Within r2SCAN, a chemically disordered alloy of BaxSr1−xMoO4 (x = 0.35) (space group No. 88) is found to have a volume of 15.4 Å3/atom.
Within r2SCAN, a chemically disordered alloy of NbxNi1−xB (x = 0.733) (space group No. 63) is found to have a volume of 10.7 Å3/atom.
A random alloy of Nb0.75Ti0.25NiP (space group Pnma) was studied in r2SCAN, where its volume equals 12.7 Å3/atom.
When BaTe (Fm-3m) is measured, the volume is 42.62 Å³/atom (diffraction). NaCl-type barium monotelluride was studied in r2SCAN+rVV10, where its volume equals 43.2 Å3/atom.
Within r2SCAN, Sn4Y3 (space group No. 63) is found to have a volume of 27.4 Å3/atom.
In experiments on In2MoO10Te2 (P21/c), the volume is 13.66 Å³/atom (293 K, diffraction). In2MoO10Te2 (space group No. 14) was studied in r2SCAN+rVV10, where its volume equals 13.4 Å3/atom.
BaP4Pd2 (space group No. 139) was studied in r2SCAN, where its volume equals 19.9 Å3/atom.
BaCa2S4Sr (space group No. 74) was studied in r2SCAN+rVV10, where its volume equals 26.3 Å3/atom.
A random alloy of ZnV0.75Al1.25O4 (space group I41/amd) was studied in r2SCAN+U, where its volume equals 9.9 Å3/atom.
A chemically disordered alloy of CdGexSi1−xP2 (x = 0.5) (space group No. 122) was studied in r2SCAN, where its volume equals 21.8 Å3/atom.
Within r2SCAN+rVV10, PtSeS (space group C2/m) is found to have a volume of 21.4 Å3/atom.
rock-salt SnP (space group Fm-3m) was studied in r2SCAN, where its volume equals 21.4 Å3/atom.
lanthanum tantalum oxynitride (space group No. 69) was studied in r2SCAN, where its volume equals 13.1 Å3/atom.
Within r2SCAN+rVV10, FeLa (space group No. 166) is found to have a volume of 24.3 Å3/atom.
Nb2O12Y5 (space group No. 12) was studied in r2SCAN, where its volume equals 13.4 Å3/atom.
Hg2ZnF8 (space group P-1) was studied in r2SCAN+rVV10, where its volume equals 13.2 Å3/atom.